Calculated properties

Crystal; Space group; System; Method; Remark; Cell volume per atom [Å³/atom]; experiment
chalcopyrite AgAlSe2; I-42d; -4.5% biaxial strain in the (100) plane; PBE+D4; -; 23.5; unstrained AgAlSe2 (I-42d): volume = 23.83 Å³/atom (diffraction)
trigonal SnGe2Se3; P-3m1; (0001) plane strained biaxially by +2%; DFT (PBEsol); -; 23.5; -
hexagonal Li2CO3; P6_3/m; -; DFT (PBE); -; 9.3; Li2CO3 (C2/c): volume = 9.88 Å³/atom (diffraction)
tetragonal Sr2Sn2O5Te; I422; pressurized to 2 GPa; DFT (PBEsol); doubtful; 16.1; -
trigonal Ge2Ga2Se5; P-3m1; -; DFT (LDA); -; 20.9; -
tetragonal CuI; -; -1% uniaxial deformation along [110]; r2SCAN+rVV10; -; 26.2; unstrained CuI (F-43m): volume = 27.74 Å³/atom (diffraction)
orthorhombic GeSi3O8; Immm; pressurized to 4 GPa; DFT (PBEsol); -; 8.1; -
monoclinic RbKH4N2; Pm; -; PET-OMAD-S (machine-learned potential); -; 13.9; -
cubic BaTiO3; -; -; WC; -; 12.6; volume = 12.86 Å³/atom (diffraction)
trigonal Cd5PbS5Se; P3m1; pressurized to 0.5 GPa; r2SCAN+rVV10; -; 26.8; -
tetragonal Ru2Fe2Al3C2; P4/mmm; -; DFT (PBE); -; 11.0; -
hexagonal SiC; P6_3/mmc; -; DFT (LDA); -; 14.2; SiC (R3m): volume = 10.33 Å³/atom (diffraction)
SbTaF8; C2/m; -; PBE+D3(BJ); -; 15.0; -
MgZnO2; P3m1; at 5 GPa; DFT (PBE); -; 11.8; -
cubic Cs2PtAuF6; Fm-3m; -; SevenNet-l3i5 (machine-learned potential); -; 19.4; -
tetragonal Sr2TiSnO6; I4/m; +2% uniaxial deformation along [001]; DFT (PBE); -; 13.1; -
Zr2TiGeO8; Cm; -1.2% biaxial strain in the (010) plane; DFT (PBEsol); -; 12.8; -
rhombohedral HfZr3O8; R-3m; -; DFT (PBE); -; 11.0; -
cubic RuCu2Al; F-43m; -; SevenNet-0 (machine-learned potential); -; 12.8; -
trigonal Ga8P2As3Sb3; P3m1; -; DFT (PBE); -; 25.3; -
rhombohedral In2GaAlO6; R3; (0001) plane strained biaxially by +1.6%; MACE-MPA-0 (machine-learned potential); -; 11.4; -
ZrSi5N8; I-4; -; PET-OMat-S+D3(BJ) (machine-learned potential); -; 10.5; -
orthorhombic Co2Ni3Si10; Immm; +1.6% uniaxial deformation along [010]; MACE-MPA-0 (machine-learned potential); -; 13.2; -
orthorhombic ZrNb2TiSi4; Pmm2; -; PET-OMat-S (machine-learned potential); doubtful: this method may have relaxed the cell to another structure than the given one; 16.4; -
trigonal InGa2As3; P3m1; (10-10) plane strained biaxially by +0.8%; PET-MAD-S 1.6+D3(BJ) (machine-learned potential); -; 24.6; -
monoclinic TaZrSe4; P2/m; -; PBE+D3(BJ); -; 22.4; -
trigonal GeSi5; P3m1; -2% uniaxial deformation along [0001]; GFN1-xTB (tight binding); -; 22.1; -
orthorhombic TiVN2; Pmm2; -; GFN1-xTB (tight binding); -; 8.7; -
tetragonal BaSe2; I4/mmm; -; PBE+D3; -; 33.1; BaSe2 (C2/c): volume = 33.10 Å³/atom (diffraction)
rhombohedral Zn2SSe; R3m; -; DFT (PBE); -; 21.8; -
monoclinic V2Sn2S7Se; Cm; ferromagnetic; vdW-DF-cx; -; 21.5; -
trigonal B3PAsSb; P3m1; -; DFT (PBEsol); -; 14.3; -